Computed values

## InAg2N2I (space group No. 119)
DFT-PBEsol results
atomic volume: 17.2 Å³/atom

## W3Ta (space group No. 40)
DFT-r2SCAN results
atomic volume: 16.7 Å³/atom

## TaP (space group P-6m2)
PBE+rVV10L results
DOS at E_F: 0.145 states/eV per atom

## cubic ScPb2TaO6 (space group Fm-3m)
DFT-r2SCAN results
unit-cell edge length a: 8.146 Å
calculated density: 9.048 g/cm^3
average nearest-neighbour interatomic distance: 2.174 Å
lab value: a = 8.136 Å (powder X-ray diffraction)

## NbZrO4 (space group No. 115), (001) in-plane biaxial strain of +1.5%
revTPSS results
remark: doubtful: the average over energy may be far from the value at the Fermi level itself, and can even change the other way
density of states within about 0.2 eV of the Fermi energy: 0.634 states/eV per atom

## Si2N2O (space group No. 36), (010) in-plane biaxial strain of -1%
DFT-HSE06 results
theoretical band gap E_g: 6.76 eV

## NbAs (space group I41md)
DFT-PBE results
single-crystal elastic constant C44: 86.35 GPa
ν_VRH: 0.269
polycrystalline longitudinal sound velocity: 5.973 km s⁻¹
polycrystalline transverse sound velocity: 3.359 km s⁻¹
elastic-constant Debye temperature T_D: 426.8 K
lab value: Debye temperature = 450 K (Weyl semimetal phase, single crystal, calorimetric, thermal relaxation calorimetry)

## Y3AlO6 (space group R3), -2.4% uniaxial strain along [11-20]
DFT-PBEsol results
atomic volume: 12.4 Å³/atom

## OsPbAs2 (space group No. 160), under an applied pressure of 4 GPa
DFT-PBEsol results
unit-cell edge length a: 3.959 Å
lattice parameter c: 21.29 Å
calculated density: 9.435 g/cm^3
average nearest-neighbour interatomic distance: 2.426 Å

## Eu2SiO4 (space group No. 14)
PBE+U results
atomic volume: 14.5 Å³/atom
lab value: Eu2SiO4 (Pnma): volume = 14.10 Å³/atom (diffraction)

## VInO3 (space group No. 62)
DFT-HSE06 results
magnetization M: 0.40 μB per atom

## ReWTe4 (space group No. 187), under an applied pressure of 1 GPa
DFT (LDA) results
magnetization M: 0.00 μB per atom

## WN (space group P63mc), +1% biaxial strain in the (0001) plane
DFT-PBEsol results
atomic volume: 11.7 Å³/atom
lab value: unstrained WN (P-6m2): volume = 10.23 Å³/atom (diffraction)

## Ta2TiN3 (space group No. 139)
PET-MAD-S 1.6 (machine-learned potential) results
lowest zone-centre optic mode frequency (negative when imaginary): 78.04 cm-1

## GaAlBi2O6 (space group No. 146)
DFT-PBE results
average electron effective mass: 0.50 m₀

## CrBr2 (space group No. 12), under an applied pressure of 1.5 GPa
LDA (VWN) results
remark: not the ground state
theoretical band gap E_g: 0.00 eV

## Ge2CO2 (space group I-4m2)
MACE-MPA-0+D3(BJ) (machine-learned potential) results
atomic volume: 12.4 Å³/atom

## alpha-Ta2C (space group P-3m1), at 20 GPa
DFT-PBE results
unit-cell edge length a: 3.054 Å
lattice parameter c: 4.857 Å
calculated density: 15.83 g/cm^3
average nearest-neighbour interatomic distance: 2.158 Å
shortest Ta nearest-neighbour distance: 2.158 Å
longest center-to-vertex distance in the Ta coordination polyhedron: 2.158 Å
lab value: Ta2C (P-3m1) at ambient pressure: density = 15.1 g/cm³ (298 K); Ta2C (anti-CdI2 type, P-3m1) at ambient pressure: a = 3.104, c = 4.939 Å (neutron powder diffraction)

## SnS2 (space group Fd-3m), -1% uniaxial strain along [110]
revTPSS results
strain-induced change in total energy: 0.538 meV per atom
uniaxial stress (+ tensile, − compressive): -0.731 GPa

## GaCu4AsO8 (space group No. 119)
DFT-r2SCAN results
magnetization M: 0.29 μB per atom

## NbYO4 (space group No. 4), biaxially strained by -2.4% in the (100) plane, cell otherwise fixed
GW (G0W0 from PBE) results
theoretical band gap E_g: 3.73 eV
lab value: unstrained NbYO4 (monoclinic fergusonite, C2/c): band gap = 4.55 eV (powder, UV-vis diffuse reflectance)

## AlY3N4 (space group No. 166)
MACE-MPA-0 (machine-learned potential) results
single-crystal elastic constant C44: 94.63 GPa
ν_VRH: 0.290
polycrystalline longitudinal sound velocity: 7.177 km s⁻¹
polycrystalline transverse sound velocity: 3.901 km s⁻¹
elastic-constant Debye temperature T_D: 548.8 K

## wurtzite BP
HSE06@PBE results
theoretical band gap E_g: 1.59 eV
lab value: BP (sphalerite): band gap = 2.1 eV (298 K, approximate)

## Ni2PdTiSi4 (space group No. 6)
DFT (LDA) results
formation energy per atom: -0.48 eV atom⁻¹